DFT results

| formula | space group | method | shear modulus of elasticity [GPa] | E [GPa] | Poisson coefficient | D$_{calc}$ [g/cc] | bulk modulus [GPa] | elastic anisotropy (universal index) | experiment |
|---|---|---|---|---|---|---|---|---|---|
| W$_2$Si | Fddd | r²SCAN | 162 | 412 | 0.27 | 15.2 | 300 | 0.04 | - |
| Mo$_2$FeKO$_8$ | C2/c | r²SCAN+U | 13.0 | 33.7 | 0.30 | 3.47 | 19.9 | 8.0 | Mo2FeKO8 (P-3c1): density 3.36 g/cm³ (directly measured density) |
| CoNdAsO | P4/nmm | r²SCAN | 54.1 | 138 | 0.28 | 7.38 | 101 | 0.46 | bulk modulus 111.2 GPa (powder, 300 K, synchrotron XRD in a diamond anvil cell to 23.6 GPa) |
| Co$_4$YB$_4$ | P4$_2$/n | r²SCAN | 124 | 314 | 0.27 | 6.78 | 223 | 0.27 | - |